First-principles data

According to LDA, neutral $\mathrm{Ge_{Sn}}$ in SnGe$_3$S$_4$ (Pm, monoclinic) (32-atom cell) has a calculated largest energy gap near the Fermi level of 0.983 eV and a calculated electronic gap between occupied and empty levels of 0.983 eV. As measured, Ge0.75Sn0.25S (Pnma) has a band gap of 1.4 eV (nanostructure, diffuse reflectance).
According to PBE, an atomically thin sheet of GeSb$_2$S$_2$Te$_2$ (remark: doubtful) has an ionization potential (IP) of 5.14 eV.
According to HSE06@PBE, an atomically thin sheet of brucite MgH$_2$O$_2$ (1 layer) has a calculated direct gap E$_g$,dir of 4.984 eV.
At the PBE+D3(BJ) level, the (010) face of Al$_2$AsP (Pmc2$_1$, orthorhombic) (6.8 Å film) shows an ionization potential (IP) of 5.25 eV.
At the PET-OMat-S+D3(BJ) (machine-learned potential) level, Y4MgZnS8 (F-43m) shows an arithmetic mean of the Voigt and Reuss shear moduli of 25.04 GPa, an E$_{Hill}$ of 66.89 GPa, a max. Γ phonon freq. (computed cell) of 339.4 cm-1, an alloy formation enthalpy from the Fd-3m parent compounds Y$_2$ZnS$_4$ and Y$_2$MgS$_4$ of 1.361 meV atom⁻¹, a VRH Poisson's ratio of 0.336 and a polycrystalline longitudinal sound velocity of 5.357 km/s.
According to non-SCC DFTB+LJ (tight binding), 2H-moly disulfide (P6$_3$/mmc, hexagonal) has a calculated largest energy gap near the Fermi level of 1.865 eV and a calculated electronic gap between occupied and empty levels of 1.865 eV.
According to LDA, the (11-20) face of GaInPSb (R3m, rhombohedral) (8.6 Å film) has a conduction band minimum below the vacuum level of 4.07 eV.
At the PBEsol level, the (010) face of NbZrHfN$_3$ (Imm2, orthorhombic) (4.5 Å film) (remark: doubtful: it includes the strain energy of another functional's geometry) shows a surface energy of 1.75 J m⁻².
According to r²SCAN, the (110) surface of Al (Fm-3m) (5.7 Å film) (remark: doubtful: it includes the strain energy of another functional's geometry) has a surface energy of 1.02 J m⁻². Measurements on Al (Fm-3m) find a mean surface energy of 0.98 J/m² (solid-vapor surface).
According to r2SCAN+D4, $\mathrm{Zn_{Ga}}$ in AlGaBAs$_3$ (P3m1, trigonal) (1 in 9) has a substitution energy E$_{sub}$ of 0.69 eV.
According to PBEsol, GaIn$_3$P$_4$ (Cm, monoclinic) has an atomic volume of 24.1 Å³/atom.
According to PBE+D3(BJ), CdMgI$_4$ (C2/m, monoclinic) (remark: doubtful) has a harmonic mean of the directional hole effective masses of 0.804 m₀.
According to rev-vdW-DF2, an atomically thin sheet of ReMoSe$_4$ (Cm, monoclinic) (1 layer) has an electronic density of states near the Fermi level (within about 0.2 eV) of 0.425 states/eV per atom.
According to r²SCAN, the (100) face of KH$_2$N (P4$_2$/ncm, tetragonal) (5.0 Å film) has a slab thickness d between the centres of the outermost atoms of 4.915 angstrom and a shortest interatomic distance d$_{min}$ of 1.026 angstrom.
At the PBEsol level, a neutral Al vacancy (site 1 of 2) in InGa3Al2P6 (R3) (24-atom cell, from the pure elements) shows an energy of formation of 4.70 eV.
According to LDA+SOC, the (100) surface of Te2Se (C2) (10.8 Å film) (remark: doubtful: it includes the strain energy of another functional's geometry) has a surface energy of 0.31 J m⁻².
At the PBE+D3(BJ) level, As substituting for Se (site 2 of 4) in MoWSe4 (P-3m1) (1 in 24) shows a substitution energy E$_{sub}$ of 1.49 eV.
At the PBE0@PBE level, an atomically thin sheet of As$_4$S$_3$Se$_3$ (Cm, monoclinic) (1 layer) shows a calculated direct gap E$_g$,dir of 2.410 eV.
At the rev-vdW-DF2 level, the (100) face of Cu$_2$Pt (I4/mmm, tetragonal) (4.1 Å film) (remark: doubtful: the cell's symmetry or starting geometry may have kept it from a lower structure) shows a vacuum work function of 5.22 eV.
According to LDA, an atomically thin sheet of alpha-germanium(II) selenide (Pnma, orthorhombic) (2 layers) has an ionization potential (IP) of 4.44 eV. In experiments on GeSe (orthorhombic layered, Pnma), the ionisation energy is 5.48 eV (XPS).
According to PET-MAD-S 1.6 (machine-learned potential), PbSn$_3$Cs$_4$I$_{12}$ (Im-3m, cubic) has an arithmetic mean of the Voigt and Reuss shear moduli of 7.71 GPa, an E$_{Hill}$ of 19.81 GPa and a max. Γ phonon freq. (computed cell) of 126.8 cm-1.
According to PBE+D3, the (010) face of HgCaF$_4$ (Cmmm, orthorhombic) (11.1 Å film) has a conduction band minimum below the vacuum level of 4.86 eV.
At the revPBE+D3 level, the (10-10) face of 2H-zinc monosulfide (13.0 Å film) shows an ionization potential (IP) of 5.86 eV. Experimentally, ZnS (phase not stated) has an ionisation energy of 7.5 eV (photothreshold).
According to PBEsol, the (110) face of bcc elemental iron (Im-3m, cubic) (13.8 Å film) has a vacuum work function of 4.97 eV. In experiments on it, the work function is 5.12 eV ((110) face).
At the HSE06@PBE level, the (010) face of β-NaFeO2-type lithium selenoindate (12.6 Å film) shows a conduction band minimum below the vacuum level of 3.91 eV.
According to PBE+D3(BJ), InGa3Se3S (P3m1) has a calculated largest energy gap near the Fermi level of 0.737 eV and a calculated electronic gap between occupied and empty levels of 0.737 eV.
According to PET-OMat-S (machine-learned potential), W$_2$TaSi$_6$ (Fmmm, orthorhombic) has an atomic volume of 14.0 Å³/atom.
According to PBE, GaCuSSe (Cc, monoclinic) has an atomic volume of 20.9 Å³/atom.
At the revPBE level, the (110) surface of L10 PtZn (P4/mmm) (6.1 Å film) shows a vacuum work function of 4.57 eV.
According to PBEsol, Ge$_4$TeS$_3$ (Pm-3m, cubic) has an arithmetic mean of the Voigt and Reuss shear moduli of 49.85 GPa, an E$_{Hill}$ of 119.8 GPa, a max. Γ phonon freq. (computed cell) of 173.1 cm-1, a VRH Poisson's ratio of 0.201, a polycrystalline longitudinal sound velocity of 5.109 km/s and a transverse acoustic velocity v$_T$ in polycrystalline form of 3.125 km/s.
According to PBEsol, the (10-10) face of hexagonal gallium mononitride (8.3 Å film) has a surface energy of 1.75 J m⁻².
According to PBEsol, the (100) face of Ti$_2$CaSrO$_6$ (I-42m, tetragonal) (10.8 Å film) has a mean NN distance of 1.974 angstrom, a slab thickness d between the centres of the outermost atoms of 10.03 angstrom and a shortest interatomic distance d$_{min}$ of 1.761 angstrom.